Simulation summary

FePd2 in P-3m1, (01-11) surface; DFT (r2SCAN); specific surface energy: 1.53 J m-2
In₃Al₅O₁₂ in Ia3̄d; hybrid DFT (HSE06); E_f: -2.52 eV per atom
ZrGa₃ in Pm3̄m; r2SCAN+rVV10; net spin moment: 0.00 μB per atom
MgTa2O6 in P42/mnm; hybrid DFT (HSE06); calculated energy band gap: 4.47 eV [measured: band gap 4.28 eV (absorption edge in optical transmission)]
Ag2ZnSnS4 in I-42m; the study of doping limits (r2SCAN, against HSE06's band edges); n-type doping limit (E_CBM − EF): 0.217 eV; p-type dopability limit above the valence band edge: 0.06 eV
G-La2Si2O7 in P21/c; hybrid DFT (HSE06); E_f: -3.36 eV per atom
BiIn15Te8Se16 in Cm; HSEsol; E_f: -0.52 eV per atom
TaMnSi in P-62m, (120) surface; DFT (r2SCAN); specific surface energy: 2.70 J m-2
Li2TcI6 in R-3; r2SCAN+rVV10; maximum atomic magnetic moment μ_max: 2.35 μ_B; saturation magnetic polarisation Js: 0.00 T; lowest energy among non-FM spin configurations, referenced to FM: -9 meV per magnetic atom
ScZr2Sb in I-4; r2SCAN+rVV10; cell volume per atom: 23.1 Å^3/atom
Ba3Ga4O9 in P-1, (100) surface; the study of adsorption in HSE06 (starting from r2SCAN's structures); HSE06 adsorption energy of OH: 1.24 eV
B2 HoRh; r2SCAN, from the Fermi surface; mean plasma energy ħω_p: 4.60 eV
Pb₃(BO₃)₂ in C2/m, (001) surface; band alignment in G0W0 (on r2SCAN's bands); G0W0 ionization potential: 6.37 eV; depth of the G0W0 conduction band minimum below the vacuum level at the most stable surface: 1.96 eV
Ca₂Pd₃Au₄ in Fmmm, (101) surface; DFT (r2SCAN); specific surface energy: 1.07 J m-2
Sm₃BiO₆ in Ia3̄; DFT (r2SCAN) (remark: 4f moments left out); net spin moment: 0.00 μB per atom
CdZnGe₂As₄ in I4̄; DFT (r2SCAN); shear modulus G: 37 GPa; Young's modulus (Y): 93 GPa
Ge₄SeS₃ in P1̄, (001) surface; r2SCAN+rVV10; specific surface energy: 0.25 J m-2
SiSe in I4₁/amd; hybrid DFT (HSE06); net spin moment: 0.00 μB per atom
K₄Hf₅O₁₂ in P3̄m1; r2SCAN+rVV10; B0: 150 GPa
ScFeAl in Cmcm; DFT (r2SCAN); E_f: -0.37 eV per atom
Bi₁₆Zr₇SiO₄₀ in Cm; r2SCANh; E_f: -2.06 eV per atom
Sc₂SnTe in Cmcm; r2SCAN+rVV10; E_f: -1.03 eV per atom
Ba₄Cu in P3̄m1; vdW-DF3-opt2; net spin moment: 0.00 μB per atom
Ag13Ga5 in Pm, (20-1) surface; DFT (r2SCAN); specific surface energy: 0.94 J m-2